First-principles data

HSE06@PBE gives hexagonal AlBiO3 (No. 194) a theoretical energy band gap of 2.51 eV.

GW (G₀W₀@PBE) predicts that orthorhombic AlB3N4 (No. 25) has a theoretical energy band gap of 4.14 eV.

revPBE predicts that orthorhombic zinc germanium nitride (biaxial ε∥ = -3%, (001) plane) has a theoretical energy band gap of 2.00 eV. Measurements on unstrained ZnGeN2 (orthorhombic, Pna21) find a band gap of 3.3 eV (direct).

DFT-PBEsol gives chalcopyrite silver indium selenide (biaxial ε∥ = +1%, (001) plane) a theoretical energy band gap of 0.00 eV. Measurements on unstrained AgInSe2 (chalcopyrite, I-42d) find a band gap of 1.24 eV (direct).

PBEsol+D3 gives monoclinic CdMg4O6Zn (No. 10) a theoretical energy band gap of 2.42 eV.

WC predicts that MgZn2Se3 (Imm2) (+1.5% uniaxial strain along [001]) has a theoretical energy band gap of 1.65 eV.

DFT-r2SCAN predicts that TiWSi4 (Amm2) (+2% uniaxial strain along [100]) has a theoretical energy band gap of 0.00 eV.

PBE+D2 predicts that tetragonal Al2CuNi (No. 123) (biaxial ε∥ = -4.5%, (110) plane) has a theoretical energy band gap of 0.00 eV.

PBE0 gives monoclinic CrCsP2Se7 (No. 5) ([100] axis strained by +1%, remaining dimensions unchanged) a theoretical energy band gap of 2.81 eV.

vdW-DF2 predicts that rhombohedral tantalum disulfide (TaS2) (No. 166) has a theoretical energy band gap of 0.00 eV.

HSE06@PBE gives an ultrathin sheet of MoS2Te2W (in-plane εxx = εyy = +3%) a theoretical energy band gap of 1.31 eV.

PW91 gives cubic LaO6RuSnTi (No. 216) a theoretical energy band gap of 0.00 eV.

PW91 gives cubic barium stannate (BaSnO3) (No. 221) (in the SrSnO3 lattice) a theoretical energy band gap of 1.07 eV. Measurements on unstrained BaSnO3 (perovskite, Pm-3m) find a band gap of 3.1 eV.

HSE06@PBE predicts that Li6Hf2O7 (C2/c) (+2.4% uniaxial strain along [100]) has a theoretical energy band gap of 5.86 eV.

B3LYP gives tetragonal O2PbSTi (No. 123) a theoretical energy band gap of 1.21 eV.

DFT-r2SCAN predicts that cubic potassium niobate (KNbO3) (No. 221) (-1.6% uniaxial deformation along [111]) has a theoretical energy band gap of 1.89 eV.

DFT-PBE gives monoclinic AlB2GaN6Sc2 (No. 8) ([100] axis strained by +2%, remaining dimensions unchanged) a theoretical energy band gap of 2.03 eV.

DFT-r2SCAN predicts that tetragonal Ag2AlGaSe4 (No. 82) has a theoretical energy band gap of 1.30 eV.

DFT-HSE06 gives trigonal Ge3Si5 (No. 156) (biaxial ε∥ = -1.5%, (0001) plane) a theoretical energy band gap of 0.92 eV.

r2SCAN+rVV10 gives 1T-tantalum diselenide (biaxial ε∥ = +2%, (0001) plane) a theoretical energy band gap of 0.00 eV. Experimentally, unstrained TaSe2 (P63/mmc) has a band gap of 0 eV (a metal, no gap).

PBE0@PBE gives gallium arsenide (GaAs) (biaxial ε∥ = -3%, (001) plane) a theoretical energy band gap of 1.59 eV. Experimentally, unstrained GaAs (cubic, F-43m) has a band gap of 1.4 eV (298 K).

HSE06@PBE gives tetragonal tungsten(VI) oxide (WO3) (No. 113) a theoretical energy band gap of 2.79 eV. When WO3 (P21/c) is measured, the band gap is 2.8 eV (n-type).

TPSS predicts that rhombohedral AlGaS6Sc2 (No. 146) (+2% uniaxial deformation along [0001]) has a theoretical energy band gap of 1.71 eV.

GW (G₀W₀@LDA) gives trigonal GaGeHSr (No. 156) a theoretical energy band gap of 0.75 eV.

HSE06@PBE gives LaAgSeTe (R3m) (at 4 GPa) (remark: doubtful: the cells may differ in a second way, such as a distortion that only some of them made, so their differences needn't come from the stated change) a theoretical energy band gap of 1.71 eV.

PBE0@PBE gives orthorhombic Al2GaP3 (No. 20) a theoretical energy band gap of 2.90 eV.

DFT-PBE predicts that InGa6AlN8 (P-42m) (+2.4% biaxial strain in the (001) plane, other dimensions held) has a theoretical energy band gap of 1.14 eV.

HSE06@PBE predicts that rock-salt lithium chloride (biaxial ε∥ = +1.6%, (110) plane) has a theoretical energy band gap of 7.65 eV. In the lab, unstrained LiCl (rock salt, Fm-3m) shows a band gap of 9.4 eV (mostly low-temperature values).

PBE0 predicts that rhombohedral Li2O6TeZr (No. 146) (biaxial ε∥ = +0.8%, (0001) plane) has a theoretical energy band gap of 5.27 eV. Experiment gives unstrained Li2O6TeZr (R3) a band gap of 4.08 eV.

DFT-PBE predicts that cubic hafnia (HfO2) (No. 205) has a theoretical energy band gap of 3.92 eV. Experimentally, HfO2 (P21/c) has a band gap of 5.9 eV.

LAK gives rhombohedral S7SeSn4 (No. 160) a theoretical energy band gap of 1.51 eV.

SCAN gives hexagonal technetium mononitride (TcN) (No. 194) a theoretical energy band gap of 0.00 eV.